- Mo2B (Cmcm): r2SCAN volume 12 Å³ per atom [experiment: Mo2B (I4/mcm): volume 12.15 Å³/atom (diffraction)]
- BeGeN2 (Pmc21): HSE06 energy of formation -0.7 eV per atom
- Mg₃Sb₂ (C2/m, #12): HSE06 calculated least direct gap 1.39 eV
- ScTi4N6 (Cmcm): r2SCAN energy of formation -1.8 eV per atom
- YZnSn (P63/mmc), (0001) surface: PBEsol work function 2.4 eV
- VB₃ (R3̄m, #166), (011̄2) surface: r2SCAN work function 5.1 eV
- Pt₂Ni₂ZnCdO₈ (C222₁, #20): r²SCAN+U bulk modulus 175 GPa
- AlMnF₅ (Cmcm, #63): r²SCAN+U shear modulus 41 GPa, Young's modulus 109 GPa
- ReMo₂ (P3̄m1, #164): r²SCAN+rVV10 volume 15 Å³ per atom
- NiMo₃Sc₂ (R3̄m, #166): r2SCAN net moment 0.0 μB per atom
- ordered SnTe₀.₇₅Se₀.₂₅ (Pm, #6): r²SCAN+rVV10 density 6.27 g/cm³, energy above competing phases 19 meV/atom, cohesive energy 3.32 eV/atom
- AlIr5V6O24 (C2/m): Boltzmann equation in r²SCAN+U mean width of the phonons, as a share of their frequency, at 300 K by the Boltzmann equation in r2SCAN+U 0.77 %
- Zn2GeP2Se (I-4m2): HSE06 calculated least direct gap 1.24 eV
- Be₃Ti₂Si (R3̄m, #166): r2SCAN bulk modulus 146 GPa
- W₂YO₆ (Pmc2₁, #26), (0 1 1) surface: r2SCAN surface energy 1.2 J/m²
- AlIr₂ReY₄CaH₂₄ (R3m, #160): HSE06 calculated band gap 2.3 eV
- BeOsSi (I4mm, #107): r2SCAN calculated band gap 0.7 eV
- Mg3Ge2Te6 (P-31c): HSE06 net moment 0.0 μB per atom
- InSiTe₃ (R3̄, #148): HSE06 calculated least direct gap 1.36 eV
- MnF2 (Pa-3): r2SCAN net moment 0.0 μB per atom
- TaHfKRbON₃ (Pbca, #61): r2SCAN volume 19 Å³ per atom
- CuK₃O₂F₂ (Cmcm, #63): r²SCAN+rVV10 net moment 0.0 μB per atom
- AlBe₃CuO₅ (R3m, #160): r2SCAN volume 8 Å³ per atom
- Ge₂SiAs (R3̄m, #166): r²SCAN+D4 shear modulus 33 GPa, Young's modulus 79 GPa